First-principles data

DFT (LDA) predicts that W replacing Cu (W_Cu) in tetragonal CuO (space group P42/mmc, tetragonal) (substituted fraction x = 1/16) has a density of states within about 0.4 eV of the Fermi level of 0.637 states/eV per atom.
hybrid DFT (HSE06) gives Ga substituting for In in TaNbIn (space group I4mm) (1 in 9) a density of states within about 0.4 eV of the Fermi level of 0.573 states/eV per atom.
DFT-PBEsol gives Cr replacing Ti (Cr_Ti) (site 2 of 2) in gamma-Ti3O5 (substituted fraction x = 1/12) a density of states within about 0.4 eV of the Fermi level of 0.640 states/eV per atom, a spin polarisation near the Fermi level of -1.91 %, a net spin moment of the cell of 2.461 μB and a largest spin moment on one atom of 2.281 μB.
HSE06+D3(BJ) predicts that rhombohedral Ti3S2SeTe3 (space group R3, rhombohedral) has a density of states within about 0.4 eV of the Fermi level of 0.309 states/eV per atom.
DFT (r2SCAN) gives Nb2W5C2N5 (space group P-6m2) a density of states within about 0.4 eV of the Fermi level of 0.335 states/eV per atom.
HSE03 predicts that Hf replacing Ti (Hf_Ti) in orthorhombic TiTaW4 (space group Cmmm, orthorhombic) (substituted fraction x = 1/6) has a density of states within about 0.4 eV of the Fermi level of 0.618 states/eV per atom.
AM05 predicts that Cs2Cu2CrTe4 (space group C2/m) has a density of states within about 0.4 eV of the Fermi level of 0.449 states/eV per atom, a spin polarisation near the Fermi level of 20.20 % and a largest spin moment on one atom of 3.179 μB.
r2SCAN+SOC gives a neutral N vacancy defect (Vac_N) (next to 2 Ca, 3 Hf and 1 Sc) in orthorhombic CaScHf2N4 (space group Imma, orthorhombic) (periodic cell with 32 atoms) a density of states within about 0.4 eV of the Fermi level of 0.188 states/eV per atom.
DFT (r2SCAN) gives Pb substituting for Fe in B2 CoFe (space group Pm-3m) (1 in 16) a density of states within about 0.4 eV of the Fermi level of 0.413 states/eV per atom, a spin polarisation near the Fermi level of -36.95 %, a net spin moment of the cell of 73.86 μB and a largest spin moment on one atom of 3.136 μB.
SG4 gives Zn replacing Ni (Zn_Ni) in rhombohedral SrNiCu2Ga4 (space group R-3m, rhombohedral) (substituted fraction x = 1/4) a density of states within about 0.4 eV of the Fermi level of 0.340 states/eV per atom.
OFR2 predicts that rhombohedral Ti2HfNb2C5 (space group R3m, rhombohedral) has a density of states within about 0.4 eV of the Fermi level of 0.274 states/eV per atom.
vdW-DF-cx predicts that NiSiP2 (space group P3m1) has a density of states within about 0.4 eV of the Fermi level of 0.373 states/eV per atom.
DFT (r2SCAN) predicts that orthorhombic Ti3Ru3Ir2PtSn3 (space group Imm2, orthorhombic) has a density of states within about 0.4 eV of the Fermi level of 0.323 states/eV per atom, a shear modulus (Hill average) of 96.20 GPa, a Young's modulus (Hill average) of 251.9 GPa, an energy of mixing from TiRuIrSn and TiRuPtSn in the I-4m2 structure of -1.249 meV/atom, a Poisson's ratio (Hill average) of 0.309 and a longitudinal speed of sound in a polycrystal of 5.346 km/s.
DFT (r2SCAN) gives neutral interstitial Ar (Ar_i) in orthorhombic SrZnGa (space group Imm2, orthorhombic) (periodic cell with 24 atoms) a density of states within about 0.4 eV of the Fermi level of 0.351 states/eV per atom.
HISS predicts that monoclinic Mg4Pt2Ag5Pd (space group Cm, monoclinic) has a density of states within about 0.4 eV of the Fermi level of 0.260 states/eV per atom.
TM predicts that trigonal TaRhP (space group P31m, trigonal) (remark: doubtful: the average over energy may be far from the value at the Fermi level itself, and can even change the other way) has a density of states within about 0.4 eV of the Fermi level of 0.524 states/eV per atom.
DFT-PBEsol gives Hf replacing La (Hf_La) (8-fold site) in monoclinic La4CuO7 (space group C2/m, monoclinic) (25% Hf-doped) a density of states within about 0.4 eV of the Fermi level of 0.000 states/eV per atom.
hybrid DFT (HSE06) predicts that a neutral Fe-on-Al antisite (14-fold site) in ZrFe4Al8 (space group C2/m) (26-atom cell) has a density of states within about 0.4 eV of the Fermi level of 0.316 states/eV per atom, a spin polarisation near the Fermi level of -19.81 %, a net spin moment of the cell of 20.38 μB and a largest spin moment on one atom of 3.126 μB.
DFT (r2SCAN) gives D019 Fe3Ge (space group P63/mmc, hexagonal) a density of states within about 0.4 eV of the Fermi level of 0.570 states/eV per atom, a spin polarisation near the Fermi level of -26.10 % and a largest spin moment on one atom of 2.667 μB. In experiments on it, the ordered moment is 2 μB (hexagonal kagome, Mn3Sn type, for Fe).
DFT-PBEsol predicts that hexagonal CrRu3 (space group P63/mmc, hexagonal) has a density of states within about 0.4 eV of the Fermi level of 1.064 states/eV per atom, a shear modulus (Hill average) of 181.1 GPa, a Young's modulus (Hill average) of 458.6 GPa, an elastic constant C11 of 556.9 GPa, an elastic constant C12 of 210.3 GPa and an elastic constant C13 of 198.0 GPa.
optB88-vdW gives Cd replacing Zn (Cd_Zn) in tetragonal Mg2ScZn (space group P4mm, tetragonal) (substituted fraction x = 1/8) a density of states within about 0.4 eV of the Fermi level of 0.710 states/eV per atom.
DFT (r2SCAN) gives a neutral W-on-Mo antisite defect (W_Mo) (site 1 of 2) in monoclinic TaWMo2N4 (space group C2, monoclinic) (periodic cell with 24 atoms) a density of states within about 0.4 eV of the Fermi level of 0.497 states/eV per atom.
mTASK gives neutral interstitial H (H_i) in tetragonal Sr2Zn3Ga5 (space group P-4m2, tetragonal) (periodic cell with 30 atoms) (remark: doubtful) a density of states within about 0.4 eV of the Fermi level of 0.248 states/eV per atom.
DFT-PBEsol predicts that a neutral Mo vacancy defect (Vac_Mo) (site 1 of 5) in trigonal WMo5N3 (space group P3m1, trigonal) (periodic cell with 36 atoms) has a density of states within about 0.4 eV of the Fermi level of 0.589 states/eV per atom.